Computed values

yttrium oxide (Y2O3) (P-3m1, #164), in the unit cell of La2O3 by GW (G0W0@PBE) → theoretical E_g^dir 4.436 eV; vs measured: unstrained Y2O3 (bixbyite, Ia-3): band gap = 5.5 eV